Simulation summary

## ReCl5 (rhenium pentachloride) (C2/c, monoclinic)
HSE06 hybrid DFT results
computed band gap: 1.31 eV

## Pb2TiMoO7 (Ima2, orthorhombic)
a Pourbaix diagram (r2SCAN, with tabulated energies of ions and oxides) results
largest share of its atoms other than O and H that dissolve or leave as gas from pH 5 to 9 and from 0.6 to 1 V: 25 %
volume of the solids with oxygen that it turns into where it is least stable from pH 5 to 9 and from 0.6 to 1 V, over its own: 0.8
largest driving force to decompose in water from pH 5 to 9 and from 0.6 to 1 V: 0.15 eV per atom

## Sr2GeTcO6 (P2/c, monoclinic)
r2SCAN meta-GGA results
formation energy: -2.42 eV/atom

## Gd2CSe (R-3m, rhombohedral)
GGA-PBE results
formation energy: -1.07 eV/atom

## Re3OsN (P-3m1)
r2SCAN meta-GGA results
bulk modulus: 410 GPa

## LaMnCo4 (Cmmm, orthorhombic)
r2SCAN meta-GGA results
net magnetic moment: 1.63 μB/atom

## Li6Pb2O5 (C2/m, monoclinic)
HSE06 hybrid DFT results
computed band gap: 3.57 eV

## HfO2 (hafnium oxide) (C2/m, monoclinic)
HSE06 hybrid DFT results
computed least direct gap: 6.41 eV
experiment: HfO2 (phase not stated): smallest direct gap = 5.9 eV